In2Ga2PSb3 (Cm), at 6 GPa by r²SCAN -> volume 27 Å3/atom
vanadium phosphide (VP) (P63/mmc, No. 194), initial structure: wurtzite by PET-MAD-S 1.6 (machine-learned potential) -> volume 16 Å3/atom; vs experimental value: volume 13.62 Å³/atom (diffraction)
MgHgSn2P4 (I-4, No. 82) by PBEsol -> volume 25 Å3/atom
LaYCu2O2Te2 (P4mm, No. 99) by MACE-MPA-0 (machine-learned potential) -> volume 20 Å3/atom